First-principles data

formula, symmetry, case, functional, remark, result, experiment
HfSc₂BaO₆, R32, -, PBE, -, density 6.169 g/cm³; average nearest-neighbor distance 2.071 Å; a 5.728 Å; lattice parameter c 14.26 Å, -
Hf₂CaSrO₆, P4/mmm, -, r2SCAN, doubtful: it includes the strain energy of another functional's geometry, heat of formation -3.6 eV atom⁻¹, -
gallium(III) selenide, R-3c, at 1 GPa, PBEsol, -, density of states at the Fermi level 0.015 states/eV per atom, -
Sn₂Zn₃Ag₃, Pmm2, -, PBE, -, distance from silver to the furthest atom in its first coordination sphere 3.343 Å, -
NbW₂TiO₈, Pmmm, -, RPBE, doubtful: it includes the strain energy of another functional's geometry, heat of formation -2.1 eV atom⁻¹, -
α-Si3N4, P31c, +3% biaxial strain in the (0001) plane, PBE, -, average volume per atom 11 Å³/atom, unstrained Si3N4 (P31c): volume = 10.49 Å³/atom (diffraction)
Al₃Sb₂As, P3m1, -, PET-MAD-S 1.6 (machine-learned potential), -, heat of formation -0.3 eV atom⁻¹, -
Mg2CuO3, Immm, -, PBE, -, average volume per atom 10 Å³/atom, -
Sn₃C₂Ge, P3m1, -, PET-OMAD-S (machine-learned potential), -, min. optical phonon freq. at Γ (imag. as negative) 20.21 cm⁻¹, -
TiF3, Pm-3m, -, SCAN, -, total magnetic moment per atom 0.2 μB per atom, -
Sn₃GeO₈, P2, -, PBEsol, -, a 4.650 Å; b-axis lattice constant 5.653 Å; lattice parameter c 5.140 Å; density 6.845 g/cm³; average nearest-neighbor distance 1.964 Å; β angle of the conventional unit cell 91.31 degrees, -
lithium bromide, F-43m, -, SevenNet-0+D3(BJ) (machine-learned potential), -, average volume per atom 24 Å³/atom, LiBr (Fm-3m): volume = 20.81 Å³/atom (diffraction)